First-principles data

Within HSE06 on r²SCAN+rVV10 geometries, polar o-HfO2 with 3.12% of the cations replaced by Mg and 1.56% of the O sites left vacant as compensation ((111) film at 0% biaxial strain, one quasi-random Hf31MgO63 cell, uniform polarization reversal with oxygen crossing the cation planes, through Pbcm) is found to have a computed band gap (at the transition state) of 5.09 eV.
Within HSE06 on r²SCAN+rVV10 geometries, polar o-ZrO2 with 6.25% of the cations replaced by Lu and 1.56% of the O sites left vacant as compensation (stress-free, one quasi-random Zr30Lu2O63 cell, uniform polarization reversal through the tetragonal structure) is found to have a computed band gap (at the transition state) of 5.25 eV.
cuprite red copper oxide was studied in rev-vdW-DF2 (remark: on a k-mesh that can miss the band edges), where its computed band gap equals 0.57 eV. When it is measured, the band gap is 2.17 eV (cuprite, single crystal, 1.2 K, optical absorption).
tetragonal (P42/nmc) Hf0.5Zr0.5O2 with Al on 6.25% of the cation sites and compensating vacancies on 1.56% of the O sites (clamped to the polar phase's (111) plane at +3% biaxial strain, in its own lowest orientation, one quasi-random Hf15Zr15Al2O63 cell) was studied in r²SCAN+rVV10 (remark: not checked against measurements; the tetragonal cell is distorted, and is tetragonal only on average), where its computed band gap (counting any defect levels) equals 4.56 eV.
Within PBEsol, monoclinic (P21/c) ZrO2 with Sr on 3.12% of the cation sites and compensating vacancies on 1.56% of the O sites (stress-free, one quasi-random Zr31SrO63 cell) (remark: not checked against measurements) is found to have a computed band gap (counting any defect levels) of 3.63 eV.
Within LDA, polar o-HfO2 with 6.25% of the cations replaced by Ca and 3.12% of the O sites left vacant as compensation ((001) film at +2% biaxial strain, one quasi-random Hf30Ca2O62 cell) (remark: not checked against measurements) is found to have a computed band gap (counting any defect levels) of 3.51 eV.
Within HSE06 on r²SCAN+rVV10 geometries, the 180° domain wall on (11-20) in wurtzite MgTe (the armchair inversion boundary, at +3% biaxial strain across the polar axis) (remark: not checked against measurements; small changes of the gap are unreliable) is found to have a computed band gap (of a single domain, on the supercell's k-mesh) of 2.95 eV, a computed band gap (with the walls, on the supercell's k-mesh) of 2.91 eV, a valence band edge relative to a single domain's of 0.04 eV and a conduction band edge relative to a single domain's of 0.01 eV.
polar o-Hf0.5Zr0.5O2 with 6.25% of the cations replaced by Ti ((111) film at -2% biaxial strain, one quasi-random Hf15Zr15Ti2O64 cell) was studied in HSE06 on r²SCAN+rVV10 geometries (remark: not checked against measurements), where its computed band gap (counting any defect levels) equals 4.75 eV.
Within HSE06 on r²SCAN+rVV10 geometries, a NaCl-type MgO–BeO superlattice with (111) orientation (5 and 1 cation planes in turn, stress-free, space group C2/m) (remark: not checked against measurements) is found to have a computed band gap of 6.78 eV.
wurtzite AlN with Be on 8.33% of the cation sites and Ti on 8.33% of the cation sites (stress-free, one quasi-random Al40Be4Ti4N48 cell) was studied in r2SCAN (remark: the same calculation in HSE06 missed its lab check), where its computed band gap (counting any defect levels) equals 2.40 eV.
Y-doped m-HfO2 (P21/c), 6.25 cat% Y, with 1.56% compensating O vacancies (clamped to the polar phase's (001) plane at +2% biaxial strain, in its own lowest orientation, one quasi-random Hf30Y2O63 cell) was studied in HSE06 on r²SCAN+rVV10 geometries (remark: not checked against measurements), where its computed band gap (counting any defect levels) equals 5.07 eV.
the Ruddlesden-Popper phase Sr2HfO4 ((001) film at +2% biaxial strain, space group P42/ncm) was studied in r²SCAN+rVV10 (remark: not checked against measurements), where its computed band gap equals 4.16 eV.
Pca2₁ ZrO2 with Ga on 6.25% and Nb on 6.25% of the cation sites (stress-free, one quasi-random Zr28Ga2Nb2O64 cell, uniform polarization reversal with the polar and spacer layers swapping roles) was studied in HSE06 on r²SCAN+rVV10 geometries (remark: the band's highest image may be no saddle; another path to the same state is lower), where its computed band gap (at the transition state) equals 5.10 eV.
polar orthorhombic (Pca21) Hf0.5Zr0.5O2 ((111) film at -3% biaxial strain, one quasi-random Hf16Zr16O64 cell, uniform polarization reversal with oxygen crossing the cation planes, through Pbcm) was studied in HSE06 on r²SCAN+rVV10 geometries, where its computed band gap (at the transition state) equals 5.50 eV.
a periodically repeated stack of (100)-oriented TiO2 and ZrO2 layers on a common anatase lattice (1 and 1 cation planes in turn, stress-free, space group P21/m) was studied in LDA (remark: not checked against measurements), where its computed band gap equals 2.55 eV.
antipolar orthorhombic (Pbca) Hf0.5Zr0.5O2 with Ge on 6.25% of the cation sites (clamped to the polar phase's (001) plane at +3% biaxial strain, in its own lowest orientation, one quasi-random Hf15Zr15Ge2O64 cell) was studied in LDA (remark: not checked against measurements), where its computed band gap (counting any defect levels) equals 3.07 eV.